DFT-HSE06 predicts that Ag2 In1 S4 Sc1 in P2221 has an a of 5.887 angstrom, a length of lattice vector b of 11.42 angstrom, a unit-cell parameter c of 5.857 angstrom, a volumetric mass density of 4.250 g/cm3 and an average nearest-neighbour interatomic distance of 2.486 angstrom.
DFT-r2SCAN predicts that GeSi8C3 in P3m1 has an a of 3.427 angstrom, a unit-cell parameter c of 17.67 angstrom, a volumetric mass density of 3.080 g/cm3 and an average nearest-neighbour interatomic distance of 2.042 angstrom.
DFT-r2SCAN gives Cd1 Pb3 S1 Se3 in Amm2 (Amm2 ordering) an a of 4.278 angstrom, a length of lattice vector b of 11.89 angstrom, a unit-cell parameter c of 8.671 angstrom, a volumetric mass density of 7.549 g/cm3 and an average nearest-neighbour interatomic distance of 2.845 angstrom.
DFT-HSE06 gives As8 Ge1 Mg4 Sn3 in P1 (+2% strain applied along the [001] axis) an a of 6.891 angstrom, a length of lattice vector b of 7.221 angstrom, a unit-cell parameter c of 8.700 angstrom, a volumetric mass density of 4.316 g/cm3, an average nearest-neighbour interatomic distance of 2.554 angstrom and a min. Ge–1NN distance of 2.443 angstrom.
DFT-r2SCAN predicts that Ni3 Se4 V1 in P-42m (biaxially strained by +1% in the (001) plane) has an a of 5.364 angstrom, a unit-cell parameter c of 5.400 angstrom, a volumetric mass density of 5.803 g/cm3, an average nearest-neighbour interatomic distance of 2.345 angstrom, a min. Se–1NN distance of 2.341 angstrom and a d_max from Se to its first coordination shell of 2.370 angstrom.
DFT-r2SCAN predicts that PdAuSn6 in R-3 has an a of 6.619 angstrom, a unit-cell parameter c of 15.71 angstrom, a volumetric mass density of 8.488 g/cm3 and an average nearest-neighbour interatomic distance of 2.699 angstrom.
DFT-r2SCAN predicts that TaPt6Pb in Amm2 (-0.5% biaxial strain in the (100) plane) has an a of 8.046 angstrom, a length of lattice vector b of 5.675 angstrom, a unit-cell parameter c of 17.27 angstrom, a volumetric mass density of 19.70 g/cm3, an average nearest-neighbour interatomic distance of 2.744 angstrom and a min. Pt–1NN distance of 2.710 angstrom.
DFT-r2SCAN gives C3Si7 in Cm (+0.8% biaxial strain in the (001) plane) an a of 11.52 angstrom, a length of lattice vector b of 3.326 angstrom, a unit-cell parameter c of 8.320 angstrom, a volumetric mass density of 2.810 g/cm3, an average nearest-neighbour interatomic distance of 1.998 angstrom and a min. C–1NN distance of 1.883 angstrom.
DFT-HSE06 predicts that a 2D sheet of Mo2 S2 Se1 Te1 has an a of 3.270 angstrom, a length of lattice vector b of 5.632 angstrom, an average nearest-neighbour interatomic distance of 2.455 angstrom, an out-of-plane distance between the outermost atoms of 3.509 angstrom, a min. Te–1NN distance of 2.687 angstrom and a d_max from Te to its first coordination shell of 2.691 angstrom.
DFT-PBEsol gives B4 Fe2 Mo1 in Immm an a of 2.959 angstrom, a length of lattice vector b of 3.060 angstrom, a unit-cell parameter c of 12.49 angstrom, a volumetric mass density of 7.370 g/cm3 and an average nearest-neighbour interatomic distance of 1.929 angstrom. As measured, it has a = 2.987, b = 3.097, c = 12.75 Å (single crystal, 293 K, single-crystal X-ray diffraction, on the paper's own axes).
rVV10 predicts that C5H5Br3GaN in P21/c has an a of 6.664 angstrom, a length of lattice vector b of 16.08 angstrom, a unit-cell parameter c of 10.13 angstrom, a volumetric mass density of 2.671 g/cm3, an average nearest-neighbour interatomic distance of 1.421 angstrom and a lattice angle β of the conventional cell of 117.2 degrees. In experiments on C5H5Br3GaN (P21/c), a = 6.662, b = 16.146 Å (single crystal, 123 K, single-crystal X-ray diffraction, on the paper's own axes).
DFT-r2SCAN predicts that C2 Ge1 Si7 in R3m has an a of 3.573 angstrom, a unit-cell parameter c of 44.48 angstrom, a volumetric mass density of 2.970 g/cm3, an average nearest-neighbour interatomic distance of 2.121 angstrom, a min. Ge–1NN distance of 1.996 angstrom and a d_max from Ge to its first coordination shell of 2.152 angstrom.
DFT-PBEsol gives Fe1 Ir2 Ni1 Ta2 Zn2 in P-4m2 an a of 4.012 angstrom, a unit-cell parameter c of 6.836 angstrom, a volumetric mass density of 14.96 g/cm3 and an average nearest-neighbour interatomic distance of 2.618 angstrom.
DFT-r2SCAN gives Ag3 Cu3 La2 Sr1 in P-62m an a of 7.850 angstrom, a unit-cell parameter c of 3.928 angstrom, a volumetric mass density of 6.968 g/cm3 and an average nearest-neighbour interatomic distance of 2.811 angstrom.
DFT-PBEsol gives Pb4 Se5 Sn2 Te1 in P3m1 an a of 4.314 angstrom, a unit-cell parameter c of 21.19 angstrom, a volumetric mass density of 7.725 g/cm3, an average nearest-neighbour interatomic distance of 3.024 angstrom, a min. Pb–1NN distance of 3.033 angstrom and a d_max from Pb to its first coordination shell of 3.201 angstrom.
DFT-HSE06 gives Sn2ZrPbO6 in P4mm (at 7.5 GPa) an a of 4.048 angstrom, a unit-cell parameter c of 8.188 angstrom, a volumetric mass density of 7.821 g/cm3, an average nearest-neighbour interatomic distance of 2.100 angstrom, a min. Zr–1NN distance of 1.977 angstrom and a d_max from Zr to its first coordination shell of 2.159 angstrom.
DFT-PBEsol predicts that Mg3 O4 Zn1 in Pmmm (biaxially strained by +1% in the (100) plane) has an a of 2.977 angstrom, a length of lattice vector b of 4.266 angstrom, a unit-cell parameter c of 6.033 angstrom, a volumetric mass density of 4.383 g/cm3, an average nearest-neighbour interatomic distance of 2.112 angstrom and a min. O–1NN distance of 2.096 angstrom.
DFT-r2SCAN predicts that Bi1 In4 S3 in I4/mmm (6 GPa) has an a of 5.695 angstrom, a unit-cell parameter c of 11.17 angstrom, a volumetric mass density of 7.008 g/cm3, an average nearest-neighbour interatomic distance of 2.744 angstrom, a min. In–1NN distance of 2.645 angstrom and a d_max from In to its first coordination shell of 2.939 angstrom.
r²SCAN+D3(BJ) gives Ge1 S1 Se9 Sn4 in Cm an a of 23.10 angstrom, a length of lattice vector b of 3.766 angstrom, a unit-cell parameter c of 9.003 angstrom, a volumetric mass density of 5.644 g/cm3, an average nearest-neighbour interatomic distance of 2.635 angstrom and a lattice angle β of the conventional cell of 104.2 degrees.
DFT-PBEsol predicts that Ni3AlAg2Cu9 in Cm has an a of 4.470 angstrom, a length of lattice vector b of 7.753 angstrom, a unit-cell parameter c of 10.55 angstrom, a volumetric mass density of 9.092 g/cm3, an average nearest-neighbour interatomic distance of 2.496 angstrom and a lattice angle β of the conventional cell of 97.98 degrees.
DFT-r2SCAN predicts that Cu2SrSnSe4 in I-42m (at 6 GPa) has an a of 6.731 angstrom, a unit-cell parameter c of 7.851 angstrom, a volumetric mass density of 6.062 g/cm3, an average nearest-neighbour interatomic distance of 2.541 angstrom, a min. Se–1NN distance of 2.460 angstrom and a d_max from Se to its first coordination shell of 2.501 angstrom.
DFT-PBEsol predicts that Li2YScSe4 in P2/m has an a of 6.745 angstrom, a length of lattice vector b of 3.914 angstrom, a unit-cell parameter c of 6.780 angstrom, a volumetric mass density of 4.563 g/cm3, an average nearest-neighbour interatomic distance of 2.737 angstrom and a lattice angle β of the conventional cell of 109.6 degrees.
r²SCAN+D3(BJ) predicts that Hf2Sn3S4Se6 in P3m1 (+1.5% biaxial strain in the (0001) plane) has an a of 3.791 angstrom, a unit-cell parameter c of 30.20 angstrom, a volumetric mass density of 5.811 g/cm3, an average nearest-neighbour interatomic distance of 2.646 angstrom, a min. Hf–1NN distance of 2.573 angstrom and a d_max from Hf to its first coordination shell of 2.673 angstrom.
DFT-r2SCAN predicts that Ge2 Ru1 Sn3 Y3 in P-62m (-0.75% strain applied along the [1-100] axis) has an a of 7.429 angstrom, a unit-cell parameter c of 4.199 angstrom, a volumetric mass density of 7.119 g/cm3, an average nearest-neighbour interatomic distance of 2.882 angstrom, a min. Y–1NN distance of 3.038 angstrom and a d_max from Y to its first coordination shell of 3.418 angstrom.
DFT-HSE06 predicts that Cs4ZnCdSb2H2 in Pm (-0.5% uniaxial strain along [001]) has an a of 7.908 angstrom, a length of lattice vector b of 4.684 angstrom, a unit-cell parameter c of 10.89 angstrom, a volumetric mass density of 4.173 g/cm3, an average nearest-neighbour interatomic distance of 2.597 angstrom and a min. Cd–1NN distance of 1.871 angstrom.
r²SCAN+D3(BJ) gives GaSb3S3Te3 in Pm (-1.5% uniaxial strain along [010]) an a of 6.994 angstrom, a length of lattice vector b of 3.878 angstrom, a unit-cell parameter c of 10.37 angstrom, a volumetric mass density of 5.550 g/cm3, an average nearest-neighbour interatomic distance of 2.680 angstrom and a min. Te–1NN distance of 2.672 angstrom.
DFT-r2SCAN predicts that zirconium titanate in Pmmm has an a of 3.126 angstrom, a length of lattice vector b of 6.689 angstrom, a unit-cell parameter c of 6.729 angstrom, a volumetric mass density of 4.794 g/cm3 and an average nearest-neighbour interatomic distance of 2.009 angstrom. Measurements on ZrTiO4 (orthorhombic, Pbcn) find a density of 5.06 g/cm³.
DFT-HSE06 predicts that scandium sesquitelluride in Fddd (biaxially strained by +1.5% in the (100) plane) has an a of 8.226 angstrom, a length of lattice vector b of 11.89 angstrom, a unit-cell parameter c of 25.15 angstrom, a volumetric mass density of 5.106 g/cm3, an average nearest-neighbour interatomic distance of 2.905 angstrom and a min. Te–1NN distance of 2.901 angstrom. When Sc2Te3 (Fddd) is measured, a = 8.222, b = 11.629, c = 24.608 Å (298 K, diffraction, on the paper's own axes). When unstrained Sc2Te3 (hexagonal) is measured, the density is 5.29 g/cm³ (298 K).
DFT-r2SCAN predicts that Ca4CuO5 in I4/m (remark: doubtful: the cells may be in different spin or electronic states, so their differences needn't come from the stated change) has an a of 7.341 angstrom and a unit-cell parameter c of 4.821 angstrom.
DFT-r2SCAN gives Ni2PtAl3 in P3m1 an a of 2.771 angstrom, a unit-cell parameter c of 12.09 angstrom, a volumetric mass density of 8.124 g/cm3, an average nearest-neighbour interatomic distance of 2.466 angstrom, a min. Ni–1NN distance of 2.412 angstrom and a d_max from Ni to its first coordination shell of 2.771 angstrom.
DFT-PBEsol predicts that La1 N2 O1 Ta1 in P21/c has an a of 5.656 angstrom, a length of lattice vector b of 5.624 angstrom, a unit-cell parameter c of 8.158 angstrom, a volumetric mass density of 9.313 g/cm3, an average nearest-neighbour interatomic distance of 2.110 angstrom and a lattice angle β of the conventional cell of 90.05 degrees.
HSE06+D3 predicts that C18H16N2O4 in P-1 has an a of 5.736 angstrom, a length of lattice vector b of 7.938 angstrom, a unit-cell parameter c of 8.779 angstrom, a volumetric mass density of 1.415 g/cm3, an average nearest-neighbour interatomic distance of 1.121 angstrom and a min. C–1NN distance of 1.081 angstrom. When it is measured, a = 5.741, b = 8.219, c = 8.838 Å (single crystal, 293 K, single-crystal X-ray diffraction, on the paper's own axes).